Simulation summary

Crystal & Symmetry & System & experiment & Functional & Remark & Volume per atom [Å^3/atom] \\
\hline
AuCuInGaSe$_4$ & I$\bar{4}$, No. 82 & - & - & DFT-PBEsol & - & 24.1 \\
intermetallic In$_4$Sn & C2/m, No. 12 & - & - & DFT-HSE06 & - & 26.8 \\
LaPd4Pt & Cmmm & - & - & HSE12s+SOC & - & 18.4 \\
Li$_2$ReBr$_4$Cl$_2$ & P$\bar{1}$, No. 2 & - & - & r2SCAN+rVV10 & not the ground state & 24.2 \\
intermetallic VMo$_5$Ni$_2$ & P$\bar{4}$m2, No. 115 & - & - & DFT-r2SCAN & - & 14.0 \\
Nb3Ir & Pm-3n & +0.5% biaxial strain in the (001) plane & unstrained Nb3Ir (Pm-3n): volume 16.92 Å³/atom (diffraction) & r2SCAN+SOC & - & 17.2 \\
Ag$_2$CdZrO$_4$ (silver cadmium zirconium oxide) & I$\bar{4}$, No. 82 & - & - & DFT-r2SCAN & - & 16.5 \\
SnBi2Se2Te2 & R3m & - & - & rVV10 & - & 32.6 \\